When ferruccite (sodium fluoroborate) (space group Cmcm) is calculated with DFT-r2SCAN, the net magnetic moment μ is 0.0 μ_B/atom. We ran r2SCAN+rVV10, for the best-conducting or the mean polarisation on Ba3Bi5Sb4 (space group P4/mmm) and found that its lowest plasmon energy for the most conductive or the average polarisation is 12.48 eV. When Be3Cu2Pt (space group R-3m) is calculated with DFT-r2SCAN, the ρ is 8.96 g/cc, the cohesive energy is 4.39 eV/atom and the total density of states (TDOS) at E_F is 0.292 per eV per atom. When K2NiTe (space group Amm2) (no spin) is calculated with r2SCAN+rVV10, the ρ is 3.70 g/cc and the cohesive energy is 2.78 eV/atom. When 2H-molybdenum ditelluride is calculated with DFT-r2SCAN, the conduction-band density of states effective mass is 1.74 m_0, the electron effective mass in the lightest direction is 0.50 m_0, the largest principal value of the conduction-band effective mass tensor is 0.54 m_0, the CB to CB+1 separation ΔE at the CBM k-point is 0.77 eV, the r2SCAN DOS effective mass of holes is 1.67 m_0 and the smallest principal effective mass of holes is 1.10 m_0. In experiments on AuCsK2O2 (Pnma), the volume is 23.91 Å³/atom (diffraction). When AuCsK2O2 (space group Pnnm) is calculated with DFT-r2SCAN, the V/N is 25 A^3/atom. When Mg2MnRh5B2 (space group P4/mbm) is calculated with DFT-r2SCAN, the ρ is 8.28 g/cc, the decomposition energy (negative if stable) is -28 meV/atom, the cohesive energy is 5.21 eV/atom and the total density of states (TDOS) at E_F is 0.30 per eV per atom. We ran DFT-r2SCAN on AsCuLaPZn (space group P3m1) and found that its net magnetic moment μ is 0.0 μ_B/atom. When K2ZnSiO4 (space group I-4) is calculated with DFT-r2SCAN, the enthalpy of formation is -2.3 eV/atom. We ran PBEsol, harmonic on BiNbS2 (space group P63/mmc) (at: M) and found that its softest optical mode frequency at q = 0 in GGA-PBEsol (negative if unstable) is 15 cm-1, its highest zone-centre vibrational frequency in PBEsol neglecting LO–TO splitting is 417 cm-1, its minimum phonon wavenumber over wave vectors that double the unit cell (DFT-PBEsol, negative when imaginary) is 7 cm-1, its most negative phonon frequency (PBEsol, 0 if no imaginary modes) is 0 cm-1, its maximum phonon frequency (PBEsol) is 417 cm-1 and its PBEsol mean phonon frequency ⟨ω⟩ is 217 cm-1. We ran DFT-r2SCAN on BaPtSi3 (space group I4mm) and found that its line resistivity at 8 nm linewidth and 300 K (square cross-section, r2SCAN) is 38.9 μΩ-cm. As measured, CsSe3YZn (Cmcm) has a band gap of 2.29 eV (orthorhombic, single crystal, (001) face). We ran DFT-HSE06 on CsSe3YZn (space group Cmcm) and found that its calculated band-gap energy is 3.1 eV. When LaHgI5 (space group C2/m) is calculated with HSE06+D3, the calculated minimum direct energy gap is 2.18 eV, the calculated band gap with SOC is 1.99 eV, the ρ is 6.39 g/cc and the decomposition energy (negative if stable) is 32 meV/atom. When Au3Br6Sc (space group P312) is calculated with DFT-r2SCAN, the calculated minimum direct energy gap is 1.96 eV. When Bi2GeTe4 (space group R-3m) is calculated with HSE06 with spin-orbit coupling, the valley splitting at the valence band maximum (HSE06) is 0.000 meV. We ran r2SCAN+rVV10 on Ca3Tl2Pb7H4 (space group P4/mmm) and found that its ρ is 8.67 g/cc, its decomposition energy (negative if stable) is 56 meV/atom, its cohesive energy is 2.97 eV/atom and its total density of states (TDOS) at E_F is 0.29 per eV per atom. We ran DFT-PBE on BCuSc3 (space group R-3c) and found that its V/N is 19 A^3/atom. We ran an independent-particle absorption spectrum (r2SCAN, shifted to HSE06's gap) on K2PdF4 (space group C2/m) and found that its high-frequency dielectric constant ε_∞ in the independent-particle approximation is 2.33, its Abbe number is 50.3 and its calculated absorption onset relative to the band gap is 0.09 eV. We ran DFT-r2SCAN on Ba2Au2GaP (space group P-6m2) and found that its enthalpy of formation is -0.8 eV/atom. We ran r2SCAN, from the optical spectrum on GaGeY (space group I4_1md) and found that its conduction-electron plasma energy is 2.81 eV. We ran DFT-r2SCAN on Al7Li (space group Fm-3m) and found that its ρ is 2.54 g/cc, its decomposition energy (negative if stable) is 14 meV/atom, its cohesive energy is 3.37 eV/atom and its total density of states (TDOS) at E_F is 0.35 per eV per atom. When H2Pd4Sc (space group I4/m) is calculated with DFT-r2SCAN, the calculated band-gap energy is 0.0 eV. When BaCuLaS3 (space group P2_1/m) is calculated with DFT-HSE06, the calculated band-gap energy is 1.8 eV. We ran HSE06, on the structure from r2SCAN+rVV10 on CuFPbSe (space group P4/nmm) and found that its ion-clamped dielectric constant from the HSE06 hybrid functional is 8.28.